Calculated properties

| formula | symmetry | case | experimental value | method | remark | result |
|---|---|---|---|---|---|---|
| BeAlF5 | Pnma | - | - | r²SCAN | - | V/N 10.8 Å3/atom |
| CsCuZnHfS4 | Ama2 | - | - | r²SCAN+rVV10 | - | ΔE_f -1.23 eV/atom |
| Ba2LuHO3 | P4/nmm | - | - | r²SCAN+rVV10 | - | ΔE_f -2.81 eV/atom |
| Ag11V12O36 | C2 | - | - | r²SCAN | the magnetic order is undecided | maximum atomic magnetic moment μ_max 0.10 Bohr magnetons; absolute DOS spin polarization at E_F 73 %; magnetic energy difference ΔE = E_other − E_FM (lowest-energy other order) 2 meV per magnetic atom |
| Mg5PtV12O36 | C2/m | non-spin-polarized | - | r²SCAN | - | crystal density 4.18 g/cm^3; cohesive energy 5.74 eV/atom |
| NaCa2MgCo3Si3 | P4/nmm | - | - | r²SCAN+rVV10 | - | net spin moment 0.00 μB per atom |
| KGe5P7 | P2/m | - | - | r²SCAN+rVV10 | - | V/N 22.4 Å3/atom |
| Hf10PdZn3Pb2 | Amm2 | - | - | r²SCAN+rVV10 | - | ΔE_f -0.22 eV/atom |
| β-Ga2Se3 | Cc | - | volume 24.56 Å³/atom (diffraction) | r²SCAN+rVV10 | - | V/N 24.6 Å3/atom |
| ZnGa2GeN4 | I-42m | - | - | r²SCAN | - | ΔE_f -0.49 eV/atom |
| ScO(OH) | R-3m | - | - | GW (G₀W₀@r²SCAN) | - | calculated E_g 6.89 eV |
| Sr9Ge2S8 | P2 | - | - | r²SCAN | - | crystal density 3.58 g/cm^3; ΔE vs. competing phases 107 meV atom⁻¹; cohesive energy 4.56 eV/atom |
| KC3ON4H | C2/c | non-spin-polarized | - | r²SCAN | - | V/N 11.7 Å3/atom |
| AgNb3Se6 | Cmc2_1 | - | - | r²SCAN | - | V/N 23.8 Å3/atom |
| Mg2Sc2O5 | Pbam | H_i defect | - | r²SCAN, against HSE06's band edges | - | formation energy of H_i⁺ at the VBM relative to H2 gas -1.97 eV |
| boron sulfide (B2S3) | Cc | - | B2S3 (P21/c): volume 20.04 Å³/atom (diffraction) | r²SCAN | - | V/N 14.2 Å3/atom |
| Ti2W3SbAs9 | C2/m | - | - | r²SCAN | - | crystal density 9.00 g/cm^3; ΔE vs. competing phases 54 meV atom⁻¹; cohesive energy 4.41 eV/atom; D(E_F) 0.16 per eV per atom |
| Sr2N | R-3m | - | - | r²SCAN+rVV10 | - | net spin moment 0.00 μB per atom |
| (110) Hf2Ni2InSb surface | I-42d | non-spin-polarized | - | r²SCAN | - | specific surface energy 2.00 J/m^2 |
| Zr3C2Sb | P63/mmc | - | - | r²SCAN | - | ΔE_f -0.95 eV/atom |
| FeCo2Si6 | P-3m1 | - | - | r²SCAN | - | K_0 181 GPa |
| tricalcium tungstate (Ca3WO6) | R-3 | (11-20) facet | - | r²SCAN+rVV10 | from the mean of two faces 0.8 eV apart; about 0.6 eV less on a face of like energy | depth of the valence band maximum below the vacuum level in semilocal DFT 5.55 eV; electron affinity (semilocal DFT) 1.74 eV |
| (100) K2PdSb2 surface | Cmcm | - | - | r²SCAN | - | specific surface energy 0.32 J/m^2 |
| scandium vanadate (ScVO4) | P-1 | - | ScVO4 (zircon, I41/amd): bulk modulus 178 GPa (300 K, high-pressure powder XRD) | r²SCAN | - | K_0 87 GPa |